Computed values

| crystal | symmetry | case | experiment | method | remark | result |
|---|---|---|---|---|---|---|
| tetragonal S₂Se₃Sn₅ | #139 | with the lattice vectors of Pb₅S₂Se₃ | - | PET-MAD-S 1.6 (machine-learned potential) | without LO-TO splitting | highest zone-center phonon 215 cm⁻¹ |
| cubic Pd₇Sn | #225 | - | - | DFT (PBEsol) | - | Poisson's ratio (Hill average) 0.379; longitudinal speed of sound in a polycrystal 4.673 km/s; transverse speed of sound in a polycrystal 2.063 km/s; elastic Debye temperature 280.5 K |
| tetragonal AlMnW | #107 | - | - | HISS | - | lowest optical phonon at the zone centre (negative if imaginary) 236.7 cm⁻¹ |
| trigonal PdSb₂Zn | #164 | - | - | DFT (PBEsol) | - | lowest optical phonon at the zone centre (negative if imaginary) 81.00 cm⁻¹; resistivity from phonons at 300 K (in the basal plane) 15.47 μΩ cm; resistivity from phonons at 300 K (along c) 21.52 μΩ cm; electron-phonon coupling constant λ 0.473; electrons' mean free path at 300 K 8.659 nm |
| tetragonal OPd | #131 | uniaxial [001] strain of +3% | unstrained OPd (P42/mmc): volume 12.23 Å³/atom (diffraction) | DFT (PBEsol) | - | volume 12.4 Å³ per atom |
| trigonal Br₃CsK₂ | #164 | - | - | DFT (PBEsol) | - | elastic constant C13 11.48 GPa; elastic constant C33 20.61 GPa; elastic constant C44 11.38 GPa; Poisson's ratio (Hill average) 0.285; longitudinal speed of sound in a polycrystal 2.709 km/s; transverse speed of sound in a polycrystal 1.486 km/s |
| tetragonal AlGa₂In₂P₅ | #119 | - | - | GFN1-xTB (tight binding) | - | volume 23.4 Å³ per atom |
| hexagonal BCo | #187 | with the lattice vectors of RuB | - | PBEsol+SOC | - | magnetic moment 0.16 μB per atom |
| orthorhombic Al₂As₃Ga₂Sb | #35 | uniaxial [010] strain of +2% | - | DFT (PBEsol) | - | lowest optical phonon at the zone centre (negative if imaginary) 64.76 cm⁻¹ |
| Sc2Si3Ge | R-3m | - | - | MACE-MPA-0 (machine-learned potential) | - | volume 17.4 Å³ per atom |
| orthorhombic InO₃Sb | #62 | - | - | DFT (PBEsol) | - | calculated band gap 1.71 eV |
| monoclinic Pd₂Pt₂SSeTe₆ | #8 | - | - | revTPSS | - | calculated band gap 0.00 eV |
| rhombohedral CdHgTe₂ | #160 | - | - | DFT (r2SCAN) | without LO-TO splitting | highest zone-center phonon 148 cm⁻¹ |
| ZrPt2In | Pmmm | - | - | DFT (r2SCAN) | - | formation energy -0.86 eV per atom |
| monoclinic CaPZn | #12 | - | - | DFT (LDA) | - | formation energy -0.83 eV per atom |
| monoclinic Ag₂HgSe₃SiTe | #8 | biaxially strained by +0.75% in the (001) plane | - | DFT (r2SCAN) | - | longest distance from Se to its first shell of neighbours 2.789 Å; strain normal to the (001) plane -1.031 % |